Calculated properties

When δ-TiH2 (-2.25% biaxial strain in the (110) plane) is calculated with WC, the calculated band gap is 0.00 eV. Experimentally, unstrained TiH2 (Fm-3m) has a band gap of 0 eV (metallic, no gap).